First-principles data

Compound & Space group & System & lab value & Theory & Result \\
\hline
ordered PdGe$_{0.25}$Si$_{0.75}$ & R3 & - & - & DFT-PBE & density of states within about 0.2 eV of the Fermi level 0.303 states/eV per atom \\
InN & F$\bar{4}$3m & - & InN (P63mc): Vickers hardness = 11.2 GPa; InN (wurtzite, P63mc): Debye temperature = 660 K (calorimetric, calorimetry) & optB88-vdW & Vickers hardness (empirical estimate) 7.322 GPa; longitudinal speed of sound in a polycrystal 5.213 km/s; transverse speed of sound in a polycrystal 2.734 km/s; elastic Debye temperature 357.7 K \\
orthorhombic tridymite (O$_{2}$Si) & C222$_{1}$ & +3% uniaxial strain along [010], other dimensions held & - & DFT-PBEsol & mean distance to the nearest neighbour 1.616 Å; shortest distance from Si to its first shell of neighbours 1.613 Å; longest distance from Si to its first shell of neighbours 1.622 Å \\
Cd$_{2}$GaNbO$_{6}$ & P4/mmm & - & - & DFT-PBEsol & volume 12.1 Å³ per atom \\
cristobalite-like GeSe2 & I-42d & -0.8% uniaxial strain along [100] & unstrained GeSe2 (I-42d): a = 5.731, c = 9.691 Å (powder X-ray diffraction); unstrained GeSe2 (orthorhombic): density = 4.345 g/cm³ & DFT-PBEsol & lattice constant c 9.684 Å; density 4.782 g/cm³; mean distance to the nearest neighbour 2.377 Å; shortest distance from Ge to its first shell of neighbours 2.377 Å; longest distance from Ge to its first shell of neighbours 2.377 Å; mean transverse strain 0.146 % \\
In & Im$\bar{3}$m & - & - & optB88-vdW & density of states within about 0.2 eV of the Fermi level 0.507 states/eV per atom; mean Fermi velocity 13.34 10⁵ m/s; elastic constant C11 32.43 GPa; elastic constant C12 32.32 GPa; elastic constant C44 7.92 GPa \\
Ti3V3GeSi2 & P-6 & on the lattice of Ti3Co3GeSi2 & - & DFT (LDA) & calculated band gap 0.00 eV \\
fcc Al & - & - & shear modulus = 26 GPa (fcc), Young's modulus = 70 GPa (thin rod), Poisson's ratio = 0.34 (bulk), longitudinal speed of sound = 6.38 km/s & DFT-PBE & density of states within about 0.2 eV of the Fermi level 0.394 states/eV per atom; energy relative to the hcp structure -32.96 meV/atom; shear modulus (Hill average) 36.51 GPa; Young's modulus (Hill average) 95.89 GPa; Poisson's ratio (Hill average) 0.313; longitudinal speed of sound in a polycrystal 6.996 km/s \\